DFT results

Task: estimate the PET-OMat-S (machine-learned potential) result for monoclinic HfWSiGe (P2_1/m, monoclinic) (remark: doubtful: it relaxed to a cell whose proportions differ from the given one's by over 8%).
Answer: volume 16.4 Å³ per atom

Task: estimate the DFT (PBEsol) result for rhombohedral Si3W2C2N3 (R3m, rhombohedral) (under an applied pressure of 16 GPa).
Answer: density of states within about 0.2 eV of the Fermi level 0.206 states/eV per atom

Q: What does DFT (r2SCAN) give for tetragonal BaSrCo4P8 (P4/mmm, tetragonal) (under an applied pressure of 3 GPa)?
A: The lattice constant a is 6.524 Å, the lattice constant c is 5.382 Å, the density is 5.135 g/cm³, the mean distance to the nearest neighbour is 2.286 Å, the shortest distance from P to its first shell of neighbours is 2.143 Å and the longest distance from P to its first shell of neighbours is 2.250 Å.

Task: estimate the WC result for NbMoF6 (Fm-3m).
Answer: net magnetic moment 0.12 μB per atom

Task: estimate the MACE-MPA-0 (machine-learned potential) result for trigonal Ca3Al3Sn2SbO14 (P321, trigonal).
Answer: volume 13.3 Å³ per atom

Q: What does BEEF-vdW give for trigonal Ga2TeSe (P3m1, trigonal)?
A: The elastic constant C13 is 3.59 GPa, the elastic constant C33 is 10.76 GPa, the elastic constant C44 is 4.33 GPa and the Poisson's ratio (Hill average) is 0.204.

Task: estimate the DFT (PBEsol) result for CsNiF3 (Pm-3m).
Answer: formation energy -2.08 eV per atom

Task: estimate the DFT (r2SCAN) result for tetragonal Ca2MgNi4Ga3 (P-4m2, tetragonal).
Answer: formation energy -0.37 eV per atom

Task: estimate the r²SCAN+D3(BJ)-ATM result for monoclinic C16H6F4N2O2 (P2_1/c, monoclinic) (under an applied pressure of 4 GPa).
Answer: volume 8.7 Å³ per atom
Experimentally, C16H6F4N2O2 (P21/c) at ambient pressure has a volume of 10.29 Å³/atom (100 K, diffraction).

Task: estimate the HISS+SOC result for C5H8Te3 (C2/c).
Answer: calculated smallest direct gap 1.731 eV

Task: estimate the OFR2 result for monoclinic C6H9N3S2 (P2_1, monoclinic) ((001) plane strained biaxially by +3%) (remark: doubtful).
Answer: hole mass (harmonic mean over directions) 7.503 m_e

Task: estimate the HISS result for tetragonal Co4RuSi5 (P4/m, tetragonal).
Answer: calculated band gap 0.00 eV

Q: What does DFT (PBEsol) give for trigonal La2Y3LuO9 (P3m1, trigonal) ((10-10) plane strained biaxially by +0.8%)?
A: The energy relative to the unstrained cell is 0.482 meV/atom and the mean in-plane stress, positive in tension is 0.814 GPa.

Q: What does DFT (r2SCAN) give for CaCrF6 (R-3) (remark: doubtful)?
A: The volume is 14.3 Å³ per atom.
As measured, it has a volume of 14.54 Å³/atom (diffraction).

Task: estimate the r²SCAN+D3(BJ) result for trigonal Hf3SSe5 (P31m, trigonal).
Answer: hole mass (harmonic mean over directions) 0.349 m_e, shear modulus (Hill average) 24.86 GPa, Young's modulus (Hill average) 60.34 GPa, elastic constant C11 130.9 GPa and elastic constant C12 25.55 GPa

Q: What does PET-OMat-S (machine-learned potential) give for tetragonal Fe2CoPtNi2 (P4mm, tetragonal)?
A: The formation energy is -0.04 eV per atom.

Task: estimate the hybrid DFT (HSE06) result for rhombohedral Cr6AgSe8 (R-3, rhombohedral).
Answer: volume 18.3 Å³ per atom

Task: estimate the PET-MAD-S 1.6 (machine-learned potential) result for orthorhombic MgZn3S2Se2 (Pmm2, orthorhombic).
Answer: formation energy -1.09 eV per atom

Q: What does hybrid DFT (HSE06) give for trigonal ScTlSe2O8 (P-3m1, trigonal)?
A: The density is 4.088 g/cm³, the mean distance to the nearest neighbour is 1.801 Å, the lattice constant a is 5.510 Å, the lattice constant c is 8.270 Å and the mean distance from the Se site to its 4 nearest neighbours is 1.632 Å.

Q: What does hybrid DFT (HSE06) give for FeIn2S4 (I-4)?
A: The volume is 24.9 Å³ per atom.

Q: What does MACE-MPA-0 (machine-learned potential) give for orthorhombic PrFeSiGe (Amm2, orthorhombic) (uniaxial strain ε = -3% along [001])?
A: The energy relative to the unstrained cell is 6.754 meV/atom and the uniaxial stress, positive in tension is -3.999 GPa.

Task: estimate the rev-vdW-DF2 result for NbS2 (C2/m).
Answer: formation energy -1.19 eV per atom
In experiments on NbS2 (phase not stated), the formation enthalpy is -356 kJ/mol (298.15 K).

Q: What does hybrid DFT (HSE06) give for tetragonal Pt4Mg3Al (I4/mmm, tetragonal)?
A: The density of states within about 0.2 eV of the Fermi level is 0.182 states/eV per atom, the shear modulus (Hill average) is 80.63 GPa, the Young's modulus (Hill average) is 205.1 GPa, the elastic constant C11 is 241.9 GPa, the elastic constant C12 is 120.2 GPa and the elastic constant C13 is 102.8 GPa.

Task: estimate the DFT (PBEsol) result for BaSrLaTaO6 (Cm).
Answer: calculated smallest direct gap 3.857 eV